Crystal; Symmetry; Case; lab value; Functional; Remark; Result
ordered In0.75Ga0.25P; Pmmm; 3 GPa; -; r2SCAN; doubtful; density of states within about 0.2 eV of the Fermi level 0.347 states/eV per atom
Fe1 Ni1 O2; P4/mmm; under biaxial strain of -0.75% in the (001) plane; -; PBE; -; volume 9.7 Å³/atom
ZnO; P42/mnm; -0.5% biaxial strain in the (001) plane; -; PBE; -; "energy relative to the unstrained cell 0.347 meV/atom; mean in-plane stress, positive in tension -0.662 GPa"
TiSnS4; -; sheet, on the lattice of TiSnSe4; -; HSE06; -; ionization potential 7.05 eV
BiNiO2S; P4mm; -; -; PBE; -; volume 15.5 Å³/atom
Cd1 Cl2; R-3m; -1.5% [1-100] uniaxial strain; unstrained Cd1 Cl2 (R-3m): volume = 24.94 Å³/atom (diffraction); PET-OMat-S+D3(BJ) (machine-learned potential); -; volume 25.1 Å³/atom
alpha-GeTe; -; under biaxial strain of -0.8% in the (11-20) plane; unstrained GeTe (Fm-3m): volume = 27.16 Å³/atom (diffraction); PET-OMat-S (machine-learned potential); -; volume 28.0 Å³/atom
ordered Hf0.25Zr0.75S2; P-4m2; -; -; PW91; -; formation energy -1.38 eV/atom
Cu7 In1 O4; C2/m; under biaxial strain of +2.25% in the (001) plane; -; PBEsol; without LO-TO splitting; highest zone-center phonon 646 cm-1
C7 Hf1 Ti6; R-3m; under biaxial strain of -4.5% in the (0001) plane; -; PBE; -; "lattice constant a 2.964 Å; lattice constant c 54.44 Å; density 6.615 g/cm³; mean distance to the nearest neighbour 2.139 Å; shortest distance from Ti to its first shell of neighbours 2.129 Å; longest distance from Ti to its first shell of neighbours 2.135 Å"
MgSn2ZnO4; P4mm; -; -; PBE+D3(BJ); -; hole mass (harmonic mean over directions) 0.685 m_e
F2 Mg1; Pa-3; 5 GPa; F2 Mg1 (P42/mnm) at ambient pressure: volume = 10.73 Å³/atom (diffraction); SevenNet-0 (machine-learned potential); -; volume 9.9 Å³/atom
Fe1 O6 Ru1 V1; P42nm; -; -; PBE+U; -; "lattice constant a 4.579 Å; lattice constant c 9.113 Å"
PdNb2S3Se3; -; sheet, +1.2% biaxial strain in its plane; -; PBEsol; -; "density of states within about 0.2 eV of the Fermi level 0.177 states/eV per atom; energy relative to the unstrained cell 2.432 meV/atom; mean in-plane stress, positive in tension 1.146 N/m"
Ge2 Si1; Imma; under +1.5% shear between [001] and [100]; -; Tersoff (force field); -; "energy relative to the unstrained cell 1.040 meV/atom; shear stress 1.022 GPa"
Co2NiPt3; P-3m1; -; -; PBE; -; volume 13.6 Å³/atom
ordered WSe1.75Te0.25; Cm; -; -; PET-OMat-S+D3(BJ) (machine-learned potential); -; volume 20.6 Å³/atom
Hg1 S1 Te1 Zn1; R3m; lattice fixed to that of CdHgSTe; -; PBE; -; lowest optical phonon at the zone centre (negative if imaginary) 29.01 cm⁻¹
Be1 Cd1 Te3 Zn1; P3m1; -; -; PBE; -; volume 29.3 Å³/atom
O1 Ti1; P42/mmc; 10 GPa; -; WC; doubtful; density of states within about 0.2 eV of the Fermi level 0.565 states/eV per atom
CaPbTi2O6; P4mm; -2.4% uniaxial strain along [110]; -; PET-OMAD-S (machine-learned potential); -; "energy relative to the unstrained cell 3.539 meV/atom; uniaxial stress, positive in tension -3.459 GPa"
C1 Ge3 Si3 Sn1; Cm; +3% (001) biaxial strain, out-of-plane dimension fixed; -; PBEsol; -; "mean distance to the nearest neighbour 2.222 Å; shortest distance from Si to its first shell of neighbours 1.925 Å; longest distance from Si to its first shell of neighbours 2.427 Å"
γ-TiAl; P4/mmm; -1.2% biaxial strain in the (100) plane; unstrained TiAl (phase not stated): band gap = 0 eV (metallic, no gap); LDA; -; theoretical band gap 0.00 eV
tetragonal PbTiO3; P4mm; under biaxial strain of -1% in the (001) plane; -; PBEsol; -; theoretical band gap 1.92 eV